ordered MgSn$_{0.5}$Si$_{0.5}$N$_2$ [P2$_1$], As-on-N substitution (site 4 of 4), 1 in 16 | HSE06 hybrid DFT | computed maximum gap around the Fermi energy: 2.625 eV | computed ε(lowest unoccupied) − ε(highest occupied): 2.625 eV
O$_4$Sc$_2$Zn [R3m], neutral Zn antisite on the Sc site (4-fold site), 28-atom cell | HSE06 hybrid DFT | computed maximum gap around the Fermi energy: 4.417 eV | computed ε(lowest unoccupied) − ε(highest occupied): 0.000 eV | net spin magnetization integrated over the cell: 1 μ_B | maximum local spin moment: 0.166 μ_B
Ca$_5$O$_6$Zn [C2/m] | PBEsol0 | computed maximum gap around the Fermi energy: 5.774 eV | computed ε(lowest unoccupied) − ε(highest occupied): 5.774 eV
AgInO$_8$Se$_2$ [C2/m], S-on-O substitution (site 2 of 3), 1 in 32 | DFT (PBEsol) | computed maximum gap around the Fermi energy: 0.827 eV | computed ε(lowest unoccupied) − ε(highest occupied): 0.827 eV
ordered Sn$_{0.125}$Ge$_{0.125}$Si$_{0.75}$ [P3m1], neutral O interstitial defect, 32-atom cell | HSE06 hybrid DFT | computed maximum gap around the Fermi energy: 0.324 eV | computed ε(lowest unoccupied) − ε(highest occupied): 0.324 eV
NiO$_6$PoSr$_2$ [C2/m], Se-on-O substitution (5-fold site), 1 in 18 | PBEsol0 (remark: doubtful: the cell isn't fully relaxed) | computed maximum gap around the Fermi energy: 1.446 eV | computed ε(lowest unoccupied) − ε(highest occupied): 1.446 eV
ordered In$_{0.25}$Ga$_{0.75}$P$_{0.875}$As$_{0.125}$ [Cm], neutral Ga vacancy (site 2 of 4), 32-atom cell | HSE06 hybrid DFT | computed maximum gap around the Fermi energy: 1.033 eV | computed ε(lowest unoccupied) − ε(highest occupied): 0.000 eV
In5AlAs6 [Pm], neutral In vacancy (site 4 of 5), 24-atom cell | HSE06 hybrid DFT | computed maximum gap around the Fermi energy: 0.629 eV | computed ε(lowest unoccupied) − ε(highest occupied): 0.000 eV
InO$_3$Sc [R$\bar{3}$] | r2SCAN meta-GGA | computed maximum gap around the Fermi energy: 3.606 eV | computed ε(lowest unoccupied) − ε(highest occupied): 3.606 eV
La$_3$NOS$_2$ [C2/m] | GW (G0W0 from r²SCAN) | computed maximum gap around the Fermi energy: 2.979 eV | computed ε(lowest unoccupied) − ε(highest occupied): 2.979 eV
rhombohedral perovskite AlLaO$_3$ | HSE06 hybrid DFT | computed maximum gap around the Fermi energy: 5.535 eV | computed ε(lowest unoccupied) − ε(highest occupied): 5.535 eV; vs lab value: band gap 5.6 eV (single crystal, optical measurement)
C$_2$Mg [P4$_2$/mnm], Ba-on-Mg substitution, 1 in 8 | DFT-LDA | computed maximum gap around the Fermi energy: 1.996 eV | computed ε(lowest unoccupied) − ε(highest occupied): 1.996 eV
KMgH9C2O10 [P-1], neutral O interstitial, 46-atom cell | PBEsol+D3 | computed maximum gap around the Fermi energy: 3.246 eV | computed ε(lowest unoccupied) − ε(highest occupied): 1.030 eV
Pb$_3$S$_2$Se [C2/c], As-on-Se substitution, 1 in 6 | r²SCAN+rVV10 | computed maximum gap around the Fermi energy: 0.432 eV | computed ε(lowest unoccupied) − ε(highest occupied): 0.000 eV
Br$_3$Cs$_4$H [Cmmm] | HSE06 hybrid DFT | computed maximum gap around the Fermi energy: 4.044 eV | computed ε(lowest unoccupied) − ε(highest occupied): 4.044 eV
ordered Cd$_{0.8}$Hg$_{0.2}$Se$_{0.2}$Te$_{0.8}$ [P1], Zn-on-Cd substitution (site 4 of 4), 1 in 12 | HSE06 hybrid DFT | computed maximum gap around the Fermi energy: 1.067 eV | computed ε(lowest unoccupied) − ε(highest occupied): 1.067 eV